Simulation summary

At the PBE+D3(BJ) level, AlB3N4 (space group Imm2) (at 6 GPa) shows a volume of 9 Å³ per atom.
When InTe (Fm-3m) is measured, the volume is 29.22 Å³/atom (diffraction). At the PBEsol+D3(BJ) level, hexagonal InTe (indium(II) telluride) (space group P6_3/mmc) shows a volume of 33 Å³ per atom.
At the rigid-ion Morse (force field) level, Mg2Zn3O5 (space group Imm2) (+1% uniaxial strain along [100]) shows a volume of 12 Å³ per atom.
According to PBEsol+D3, InGaTe2 (space group P-3m1) has a volume of 31 Å³ per atom.